According to GGA-PBE, hexagonal HfN (hafnium nitride) [P63/mmc] (+1% (0001) biaxial strain, out-of-plane dimension fixed) (remark: doubtful) has a Fermi velocity averaged over the Fermi surface of 4.728 10⁵ m/s.

At the GGA-PBEsol level, tetragonal SrHfO3 (strontium hafnate) [P4/mbm] (biaxially strained by -3% in the (110) plane) (remark: doubtful) shows a ΔE vs. the undeformed cell of 32.93 meV atom⁻¹.

At the LDA level, rhombohedral GeZnTe2 [R-3m] shows a density of electronic states g(E) within roughly 0.2 eV on either side of the Fermi level of 0.307 states/eV per atom, a Fermi velocity averaged over the Fermi surface of 8.043 10⁵ m/s, a shear modulus (VRH average) of 29.32 GPa, a VRH-averaged elastic modulus E of 76.11 GPa, an elastic stiffness constant C11 of 99.68 GPa and an elastic stiffness constant C12 of 41.83 GPa.

According to GFN1-xTB (tight binding), 2H-gallium phosphide has an elastic stiffness constant C44 of 31.89 GPa, a polycrystalline Poisson's ratio ν (Hill average) of 0.263, an empirically predicted hardness HV of 5.878 GPa, a polycrystalline longitudinal sound velocity of 5.711 km/s, a polycrystalline transverse sound velocity of 3.239 km/s and a θD from elastic constants of 379.6 K. Experimentally, GaP (F-43m) has a Poisson's ratio of 0.31 (single crystal), a Knoop hardness of 950 kgf/mm² (25 g load, orientation-dependent), a longitudinal speed of sound of 6.3 km/s and a transverse speed of sound of 3.75 km/s. Experimentally, GaP (cubic, F-43m) has a Debye temperature of 445 K (300 K).

At the MEAM (force field) level, AlN (aluminum nitride) (+3% axial strain in the [11-20] direction) shows a ΔE vs. the undeformed cell of 3.194 meV atom⁻¹ and a uniaxial tensile stress (negative in compression) of 2.713 GPa.

At the GGA-PBE level, orthorhombic ordered Sn0.25Si0.75O2 [Cmmm] (+2% (001) biaxial strain, out-of-plane dimension fixed) shows a CBM effective mass of 0.31 m₀.

At the GFN1-xTB (tight binding) level, orthorhombic ordered Si0.5Ge0.5 [Pmma] (pressure: 3 GPa) (remark: without LO-TO splitting) shows a maximum zone-center phonon frequency (no LO-TO splitting) of 464 cm-1. In experiments on Si0.5Ge0.5 (diamond-type random alloy, Fd-3m), the highest zone-centre phonon is 490 cm⁻¹ (film, 300 K, Raman scattering).

At the GGA-PBE level, a sheet of ReSSe shows an average nearest-neighbor distance of 2.440 angstrom, a thickness d from the bottommost to the topmost atom of 3.396 angstrom, a unit-cell parameter a of 3.104 angstrom, a lattice parameter b of 5.869 angstrom and a mean distance between the rhenium site and the 6 closest atoms of 2.484 angstrom.

According to LDA, rhombohedral Hf2AuAl3 [R-3m] (biaxially strained by +1.2% in the (11-20) plane) has a mean atomic volume of 16.9 Å^3/atom.

According to PBE+D3(BJ), Sn2Re2S7Se [Pm] has a mean atomic volume of 19.8 Å^3/atom.

According to MACE-MPA-0 (machine-learned potential), trigonal W2Ta2SSe7 [P3m1] (remark: doubtful: it includes the strain energy of another functional's geometry) has an E_f of -0.71 eV/atom.

According to Stillinger-Weber (force field), monoclinic Cd2Zn2Se3Te [Cm] (biaxially strained by -1.5% in the (001) plane) has a mean atomic volume of 26.1 Å^3/atom.

At the GGA-PBE level, tetragonal K2NaMnF6 [I4/mmm] (biaxially strained by -1.2% in the (001) plane) shows a mean atomic volume of 14.9 Å^3/atom.

At the LDA level, tetragonal rutile tin dioxide (+1.5% axial strain in the [001] direction) shows a mean atomic volume of 12.2 Å^3/atom. As measured, unstrained SnO2 (P42/mnm) has a volume of 11.91 Å³/atom (diffraction).

According to rev-vdW-DF2, orthorhombic Al3NSb2 [Immm] has a density of electronic states g(E) within roughly 0.2 eV on either side of the Fermi level of 0.284 states/eV per atom.

According to GGA-PBEsol, rhombohedral RbSbF6 (rubidium hexafluoroantimonate) [R-3] (biaxially strained by -1.2% in the (10-10) plane) has a mean atomic volume of 16.2 Å^3/atom.